Calculated properties

rock-salt KCl (Fm-3m) / PET-OMAD-S (machine-learned potential) / G_VRH: 9.80 GPa / VRH Young's modulus: 24.86 GPa / C11: 41.25 GPa / C12: 6.20 GPa / C44: 6.51 GPa / ν_VRH: 0.268 [experimental value: shear modulus 9.4 GPa (sylvite, isotropic polycrystal average), Young's modulus 24.1 GPa, C11 40.3 GPa (single crystal, 300 K, adiabatic), C12 7.04 GPa (single crystal, 298 K), C44 6.2 GPa (rock-salt, single crystal, 293 K), Poisson's ratio 0.29 (rocksalt)]
C2 Nb5(001) surface (C2/c), 13.6 Å thin film / r²SCAN+SOC / electronic DOS in a window of about ±0.2 eV centered on the Fermi energy: 0.536 states/eV per atom
Ta3 W1 (P4/mmm) / DFT (r2SCAN) / Debye temperature (elastic): 267.4 K
Al3 Ni1 Pt1 (P3m1), neutral vacant Al site (VAl) (site 6 of 9), supercell size: 45 atoms / r²SCAN+rVV10 / electronic DOS in a window of about ±0.4 eV centered on the Fermi energy: 0.265 states/eV per atom
Ag9 Al2 Zn1 (P4/mmm), Pd incorporated on the Ag sublattice (PdAg) (site 3 of 4), 1 out of 18 / DFT (r2SCAN) / electronic DOS in a window of about ±0.4 eV centered on the Fermi energy: 0.297 states/eV per atom
pyrite-type GeN2 (Pa-3) / hybrid DFT (HSE06) / a-axis lattice constant: 4.657 Å / volumetric mass density: 6.618 g/cm3 / mean nearest-neighbour distance: 1.626 Å / separation of the closest pair of atoms: 1.438 Å [experimental value: a = 4.67 Å]
C2 Ca1 Co1 Fe1(100) surface (I-4m2), 10.2 Å thin film / DFT (PBEsol) / workfunction: 4.3 eV
Al1 Fe1 Mn1 Mo1 V1 (R3m), neutral vacant Mn site (Va_Mn), pure-element reservoirs, 35-atom supercell / DFT (PBEsol) / E_f: 2.2 eV
Au6 Mg2 Pd1(010) surface (C2/m), 7.9 Å thin film / DFT (r2SCAN) / mean nearest-neighbour distance: 2.739 Å / distance between the top and bottom atomic planes of the slab: 5.893 Å / separation of the closest pair of atoms: 2.644 Å
Ca1 Sn2 Zn2 (I4/mmm) / OFR2 / electronic DOS in a window of about ±0.2 eV centered on the Fermi energy: 0.213 states/eV per atom
Mo4 S2 Se1 Te5 (P3m1), neutral vacant Mo site (VMo) (site 3 of 4), pure-element reservoirs, 36-atom supercell / rev-vdW-DF2 / E_f: 3.7 eV
Al2PAs (R3), Ge substituting for Al (site 3 of 4), 1 in 16 / DFT (PBEsol) (remark: doubtful: the moment doesn't fit the electron count, so bands are partly filled on this k-mesh) / net magnetic moment of the simulation cell (spin only): 0.852 μ_B / largest local magnetic moment (spin contribution): 0.087 μ_B
Cu8 Pd1 (I4/mmm) / DFT (PBEsol) / volume per atom: 12 Å3/atom
CoPt4Ni (P4/mmm), (110) surface, 3.8 Å film / hybrid DFT (HSE06) (remark: doubtful) / workfunction: 5.3 eV
As2 P3 S1 Sc6 (P-1), Zr incorporated on the Sc sublattice (ZrSc) (next to 1 As, 3 P and 2 S), 1 out of 18 / hybrid DFT (HSE06) / electronic DOS in a window of about ±0.4 eV centered on the Fermi energy: 0.189 states/eV per atom
Sc5Co4Cu (P4/mmm), (110) surface, 6.5 Å film / DFT (PBEsol) / surface formation energy: 1.8 J/m2
Cd2 Ni1 Pd4 Pt3 Sc4 Zn2 (Fmm2) / SG4 / electronic DOS in a window of about ±0.4 eV centered on the Fermi energy: 0.474 states/eV per atom
Nb1 O8 V2 W1 (Cm), F incorporated on the O sublattice (F_O) (site 4 of 8), 1 out of 24 / DFT (r2SCAN) / electronic DOS in a window of about ±0.4 eV centered on the Fermi energy: 0.258 states/eV per atom / spin polarization near EF: 87.89 % / net magnetic moment of the simulation cell (spin only): 16 μ_B / largest local magnetic moment (spin contribution): 1.918 μ_B
Mo5Al3 (I4/mcm) / hybrid DFT (HSE06) / calculated E_gap: 0.0 eV
Hf2MnIr (P4/mmm) / PET-OMat-S (machine-learned potential) / bulk modulus B0: 186 GPa
As1 Fe1 Ta1 (Pnma), neutral vacant Ta site (VTa), pure-element reservoirs, 24-atom supercell / MACE-MPA-0 (machine-learned potential) / E_f: 0.9 eV
Cu1 Ga2 Rh4 Y1 (P4/mmm), Sn incorporated on the Ga sublattice (SnGa) (14-fold site), 1 out of 8 / HISS / electronic DOS in a window of about ±0.4 eV centered on the Fermi energy: 0.259 states/eV per atom
Mo1 S1 Se3 W1, free-standing 2D crystal / DFT (r2SCAN) (remark: doubtful) / electron affinity: 4.1 eV
As2 Cs1 K1 Zn2(11-20) surface (P-3m1), 4.2 Å thin film / DFT (PBEsol) / calculated minimum vertical band gap: 1.318 eV